Computed values

In experiments on unstrained GeO2 (rutile-type, P42/mnm), the highest zone-centre phonon is 873 cm⁻¹ (300 K, micro-Raman spectroscopy). DFT-r2SCAN predicts that α-PbO2-type GeO$_{2}$ (shear strain of +4.5% between the [010] and [100] directions) (remark: without LO-TO splitting) has a top optical phonon of 830 cm⁻¹.
DFT-HSE06 gives Hf3Au2 (I4/mmm) a calculated band gap of 0.00 eV.
MS1 gives HfS (P6$_{3}$mc) an energy of formation of -1.00 eV per atom.
DFT-HSE06 gives Nb2Ru (P-3m1) (at 8 GPa) a lowest optical phonon at the zone centre (negative if imaginary) of 191.5 cm⁻¹.
PBEsol+SOC gives Fe$_{5}$Al$_{3}$ (Im$\bar{3}$m) a density of states within about 0.2 eV of the Fermi level of 1.329 states/eV per atom, a largest spin moment on one atom of 2.402 μB and a largest orbital moment on one atom, in size of 0.057 μB.
PET-OMat-S+D3(BJ) (machine-learned potential) gives 1T-HfS$_{2}$ (P$\bar{3}$m1) a volume of 21.5 Å³ per atom.
DFT-r2SCAN gives MgC2 (P42/mnm) (+1% biaxial strain in the (001) plane) a strain normal to the (001) plane of -0.673 %.
DFT-PBEsol gives Zr3CuAu2Ga3Sn3 (P-1) (-2% biaxial strain in the (010) plane) (remark: without LO-TO splitting) a top optical phonon of 234 cm⁻¹.
BLYP gives Ti$_{4}$CdC$_{2}$P (P$\bar{6}$m2) a volume of 14.5 Å³ per atom.
evGW0@r2SCAN gives CdMoF$_{6}$ (R$\bar{3}$) a calculated band gap of 4.05 eV.
rVV10 gives Ta2Se (P4/nmm) (+3% biaxial strain in the (001) plane, other dimensions held) a density of states within about 0.2 eV of the Fermi level of 0.623 states/eV per atom, an energy relative to the unstrained cell of 33.26 meV/atom and a mean in-plane stress, positive in tension of 8.610 GPa.
rev-vdW-DF2 gives antiperovskite Ca$_{3}$SnO (biaxial ε$_{∥}$ = +0.75%, (111) plane) a lowest optical phonon at the zone centre (negative if imaginary) of 109.1 cm⁻¹.